Computed values

crystal	space group	functional	result	expt.
AgInS2	F-43m	DFT-PBE	volume 64.4 Å³ per atom	AgInS2 (R-3m): volume 19.76 Å³/atom (diffraction)
MgV2O6	I4/mmm	r²SCAN+U	volume 27.6 Å³ per atom	MgV2O6 (C2/m): volume 11.28 Å³/atom (diffraction)
NaLi2N	R-3m	DFT (r2SCAN)	theoretical band gap 0.00 eV	-
Cu2MgS2	C2	DFT (r2SCAN)	net moment 0.00 μB per atom	-
LiNb3Ir3Ga3	I-4m2	DFT (r2SCAN)	net moment 0.00 μB per atom	-
CsAgCl2	Cccm	DFT (r2SCAN)	electronic permittivity by r2SCAN 2.87	-
CuAlSe2	P-42c	hybrid DFT (HSE06)	theoretical band gap 2.07 eV	CuAlSe2 (I-42d): band gap 2.72 eV (298 K, direct)
RbLuS2	R-3m	G0W0 with spin-orbit coupling	theoretical band gap 3.97 eV	RbLuS2 (R-3m): band gap 4.0 eV (doped, band edge in photoluminescence excitation)